## Ti6NO2 (P-31m), (11-20) surface, 5.1 Å film
r2SCAN+D3(BJ) results
calculated bandgap: 0.00 eV

## VZnGa2 (I-4m2), (100) surface, 3.6-Å-thick slab
r²SCAN results
calculated bandgap: 0.00 eV

## LuMoO4Cl (P-1)
HSE results
calculated bandgap: 4.26 eV

## Mg4Zn3HgF8 (R-3m)
HSE results
calculated bandgap: 0.00 eV

## Sc4FeCo3, (100) slab, film thickness ~9 Å, {110}-oriented with respect to the parent cubic axes, Ni in place of the outermost Co
HSE results
calculated bandgap: 0.00 eV

## Mg2CuNiGe2, (010) film, about 12 Å thick ({001} on the underlying tetragonal axes), with Zn for the outermost Mg
HSE results
calculated bandgap: 0.00 eV

## CaY2Se4 (Imma), (110) surface, 14.5 Å film
r²SCAN results
calculated bandgap: 1.91 eV

## SrSbS2I (P21/m), (010) surface, 15.7-Å-thick slab
HISS results
calculated bandgap: 2.76 eV

## Ti2Ni2GeSi (Pmc21), (010) surface, 21.1-Å-thick slab
vdW-DF-cx results
calculated bandgap: 0.00 eV

## YbVO4 (I41/amd), (110) surface, 4.9 Å film
GGA-PBEsol results
remark: doubtful: the gap is so narrow that the bands may be crossed or inverted
calculated bandgap: 0.04 eV
experimental value: YbVO4 (I41/amd): optical gap 3.79 eV (at an unstated temperature, by optical absorption, on a single crystal)

## AgCl (silver chloride) (R3m), (11-20) surface, 10.4-Å-thick slab
WC results
calculated bandgap: 1.66 eV
experimental value: bulk AgCl (Fm-3m): band gap 3.25 eV (4.2 K, optical absorption)

## NbCoPb (F-43m)
LDA results
calculated bandgap: 0.97 eV